GGA-PBE gives ZnSc<sub>2</sub>S<sub>4</sub> in #227 an a of 10.543 angstrom. Experiment gives ZnSc2S4 (Fd-3m) a = 10.481 Å (cubic spinel, powder X-ray diffraction).
revPBE predicts that orthorhombic PdGe has an a of 5.896 angstrom, a lattice constant b of 3.583 angstrom and a unit-cell parameter c of 6.392 angstrom. In the lab, it shows a = 5.8, b = 3.5 Å (powder, X-ray diffraction, on the paper's own axes).
rev-vdW-DF2 predicts that In in I4/mmm has an a of 3.201 angstrom and a unit-cell parameter c of 5.231 angstrom. Measurements on In (I4/mmm) find a = 4.594 Å (face-centred tetragonal, face-centred tetragonal cell).
rev-vdW-DF2 gives rocksalt HfC an a of 4.635 angstrom. In the lab, it shows a = 4.619 Å (NaCl type, 293 K).
vdW-DF3-opt2 predicts that zabuyelite (Li<sub>2</sub>CO<sub>3</sub>) in #15 has an a of 8.372 angstrom, a lattice constant b of 4.989 angstrom, a unit-cell parameter c of 6.119 angstrom and a unit-cell angle β of 114.83 degrees. As measured, Li2CO3 (C2/c) has a = 8.345, b = 4.975, c = 6.16 Å (4 K, neutron powder diffraction, on the paper's own axes).
vdW-DF3-opt2 predicts that Bi<sub>12</sub>TiO<sub>20</sub> in #197 has an a of 10.194 angstrom. When Bi12TiO20 (I23) is measured, a = 10.202 Å (γ-Bi2O3-like (bcc), oxygen content 40-δ, powder X-ray diffraction).
BLYP gives rutile FeF<sub>2</sub> an a of 4.774 angstrom and a unit-cell parameter c of 3.378 angstrom. In the lab, it shows a = 4.67, c = 3.3 Å (rutile type).
GGA-PBE gives α-Ta<sub>2</sub>C an a of 3.122 angstrom and a unit-cell parameter c of 4.962 angstrom. Experiment gives it a = 3.103, c = 4.938 Å (β, hexagonal).
HSE06 hybrid DFT predicts that Tl6SeI4 in P4/mnc has an a of 9.470 angstrom and a unit-cell parameter c of 10.021 angstrom. Measurements on it find a = 9.18, c = 9.68 Å.
B3LYP gives PtCu<sub>3</sub> in #221 an a of 3.778 angstrom. Experimentally, it has a = 3.682 Å (ordered Cu3Au type).
rev-vdW-DF2 gives rhombohedral CsGeI<sub>3</sub> an a of 8.350 angstrom and a unit-cell parameter c of 10.493 angstrom. In experiments on it, a = 8.358, c = 10.61 Å (293 K, diffraction).
revTPSS predicts that TmIn3 in Pm-3m has an a of 4.521 angstrom. In the lab, it shows a = 4.561 Å (ordered Cu3Au type).
rev-vdW-DF2 gives fcc Cs an a of 7.549 angstrom.
r2SCAN meta-GGA gives CsYHgSe<sub>3</sub> in #63 an a of 4.271 angstrom, a lattice constant b of 16.156 angstrom and a unit-cell parameter c of 11.129 angstrom. In the lab, it shows a = 4.223, b = 15.839, c = 10.997 Å (153 K, diffraction, on the paper's own axes).
BLYP predicts that ZnSeO<sub>3</sub> in #61 has an a of 7.265 angstrom, a lattice constant b of 11.723 angstrom and a unit-cell parameter c of 7.826 angstrom. In the lab, it shows a = 6.225, b = 11.976, c = 7.188 Å (diffraction, on the paper's own axes).
AM05 gives RbInS<sub>2</sub> in #15 an a of 11.186 angstrom, a lattice constant b of 11.186 angstrom, a unit-cell parameter c of 15.720 angstrom and a unit-cell angle β of 100.27 degrees. As measured, it has a = 11.065, b = 11.064, c = 15.58 Å (single crystal, 153 K, single-crystal X-ray diffraction, on the paper's own axes).
r2SCAN meta-GGA predicts that C15 GdFe<sub>2</sub> in #227 has an a of 7.381 angstrom. Measurements on it find a = 7.43 Å (MgCu2 type, powder, X-ray diffraction).
GGA-PBE predicts that Ba5(BO3)3F in Pnma has an a of 7.730 angstrom, a lattice constant b of 15.036 angstrom and a unit-cell parameter c of 10.349 angstrom. In experiments on it, a = 7.608, b = 14.83, c = 10.287 Å (293 K, diffraction, on the paper's own axes).
revPBE gives inverse perovskite LiBaF<sub>3</sub> an a of 4.099 angstrom. In the lab, it shows a = 3.995 Å (perovskite).
revPBE+D3 gives orthorhombic SiSe2 in Ibam an a of 5.699 angstrom, a lattice constant b of 9.260 angstrom and a unit-cell parameter c of 5.790 angstrom. As measured, it has a = 6.003 Å (quoted from Pearson's Handbook, on the paper's own axes).
revTPSS gives hexagonal LaBr3 in P63/m an a of 8.043 angstrom and a unit-cell parameter c of 4.502 angstrom. Experimentally, it has a = 7.971, c = 4.522 Å.
B3LYP predicts that Ca4LaO(BO3)3 in Cm has an a of 8.213 angstrom, a lattice constant b of 16.228 angstrom, a unit-cell parameter c of 3.655 angstrom and a unit-cell angle β of 101.41 degrees. As measured, it has a = 8.168, b = 16.081, c = 3.63 Å (X-ray diffraction, on the paper's own axes).
GGA-PBE predicts that Bi<sub>2</sub>CdS<sub>4</sub> in #12 has an a of 13.307 angstrom, a lattice constant b of 4.029 angstrom, a unit-cell parameter c of 14.954 angstrom and a unit-cell angle β of 116.06 degrees. In the lab, Bi2CdS4 (C2/m) shows a = 13.12, b = 3.986, c = 14.623 Å (single crystal, 296.2 K, single-crystal X-ray diffraction, on the paper's own axes).
r²SCAN0 predicts that Gd<sub>3</sub>Ga<sub>5</sub>O<sub>12</sub> garnet has an a of 12.312 angstrom. Experimentally, Gd3Ga5O12 (Ia-3d) has a = 12.383 Å (cubic, single crystal).